DFT results

hexagonal diamond Si [P63/mmc], -0.5% uniaxial strain along [1-100] / SCC-DFTB (tight binding) (remark: without LO-TO splitting) / top optical phonon 509 cm⁻¹ [measured: unstrained Si (4-layer polytype, P63/mmc): highest zone-centre phonon = 516 cm⁻¹ (powder, Raman at room temperature)]
InAg [No. 221] / r²SCAN (remark: without LO-TO splitting) / top optical phonon 98 cm⁻¹
wurtzite AlSb / MACE-MPA-0+D3(BJ) (machine-learned potential) (remark: without LO-TO splitting) / top optical phonon 294 cm⁻¹ [measured: AlSb (F-43m): highest zone-centre phonon = 319 cm⁻¹ (infrared reststrahlen reflectivity)]
HfZn₄SiO₈ [No. 82] / SevenNet-0 (machine-learned potential) (remark: without LO-TO splitting) / top optical phonon 813 cm⁻¹